Simulation summary

Cu₂ZnSiSTe₃ (No. 8) | HSE06 | mean atomic volume 24.5 Å3/atom
silicon tetrabromide (No. 121), at 1 gigapascals | r2SCAN+D3(BJ) | mean atomic volume 30.5 Å3/atom; vs measured: SiBr4 (P21/c) at ambient pressure: volume = 33.91 Å³/atom (147 K, diffraction)
3R-molybdenum disulfide (No. 160) | HSE06+D3 | mean atomic volume 17.6 Å3/atom; vs measured: volume = 17.73 Å³/atom (diffraction)
Sn₂Pb₃Se₂Te₃ (No. 160), -2.4% uniaxial strain parallel to [11̄00] | r2SCAN | mean atomic volume 31.3 Å3/atom
beta-cobalt pyrophosphate | r2SCAN+rVV10 | mean atomic volume 10.7 Å3/atom; vs measured: volume = 11.36 Å³/atom (298 K, diffraction)
Ge₂BiAsSe₅ (No. 8) | PET-OMat-S (machine-learned potential) | mean atomic volume 27.1 Å3/atom
ordered Zn₀.₇₅Cd₀.₂₅S (No. 215) | AM05 | mean atomic volume 21.0 Å3/atom
Ca₃ZnO₄ (No. 65), -0.8% uniaxial strain parallel to [001] | PBEsol | mean atomic volume 12.5 Å3/atom
W₂TiAl (No. 131) | r2SCAN | mean atomic volume 15.5 Å3/atom
Zr₄C₃O (No. 221) | MACE-MPA-0 (machine-learned potential) | mean atomic volume 12.9 Å3/atom
AlN (Fm-3m), +1.6% uniaxial strain along [111] | PET-OMAD-S (machine-learned potential) | mean atomic volume 8.4 Å3/atom; vs measured: unstrained AlN (P63mc): volume = 10.43 Å³/atom (diffraction)
TaV₃Pt₄ (No. 139) | HISS | mean atomic volume 14.4 Å3/atom
BaBO₃ (No. 1), at 1.5 gigapascals | OFR2 | mean atomic volume 14.5 Å3/atom
chalcopyrite CuBS₂ | MS-PBEl | mean atomic volume 14.1 Å3/atom
cubic sodium antimonide (No. 225) | PBEsol | mean atomic volume 25.9 Å3/atom; vs measured: Na3Sb (P63/mmc): volume = 29.48 Å³/atom (diffraction)
Zn₃S₂Te (No. 119), -0.5% uniaxial strain parallel to [001] | Stillinger-Weber (force field) | mean atomic volume 22.8 Å3/atom
Ti₂Hf₃WC₃ (No. 156) | HSE12s+SOC | mean atomic volume 14.5 Å3/atom
Y4GaSi3 (Cm) | HSE06 | mean atomic volume 22.2 Å3/atom
Hf₂ZrTi₃N₆ (No. 12), at 3 gigapascals | PBEsol | mean atomic volume 10.3 Å3/atom
ZrCo3B (Pm-3m) | BEEF-vdW | mean atomic volume 11.7 Å3/atom
BaCaW₂O₈ (No. 119) | r2SCAN+rVV10 | mean atomic volume 17.0 Å3/atom
IrCuAl2 (Cmme) | PET-OMAD-S (machine-learned potential) | mean atomic volume 13.2 Å3/atom
In₂Ga₃N₃Sb₂ (No. 160) | SOGGA | mean atomic volume 17.8 Å3/atom
Ni2PtB3 (C2/m) | PBEsol | mean atomic volume 9.5 Å3/atom
rhombohedral barium titanate, biaxial ε∥ = +0.8%, (0001) plane | PET-OMAD-S (machine-learned potential) | mean atomic volume 13.0 Å3/atom; vs measured: unstrained BaTiO3 (R3m): volume = 12.84 Å³/atom (diffraction)
AgTeF6 (Fm-3m) | PET-MAD-S 1.6 (machine-learned potential) | mean atomic volume 20.1 Å3/atom
W4S3Se5 (P3m1), +1.2% biaxial strain in the (0001) plane | r2SCAN+D3(BJ) | mean atomic volume 19.9 Å3/atom
CrB-type YGe, biaxial ε∥ = +1.6%, (001) plane | rSCAN | mean atomic volume 23.2 Å3/atom
BaAuAs (No. 187) | PET-MAD-S 1.6 (machine-learned potential) | mean atomic volume 27.7 Å3/atom
Zr₄CuZn (No. 123) | PBEsol | mean atomic volume 19.2 Å3/atom
Ga₂TaBiO₈ (No. 65) | r2SCAN | mean atomic volume 11.3 Å3/atom
RbK₂H₂F (No. 139) | PBEsol | mean atomic volume 21.9 Å3/atom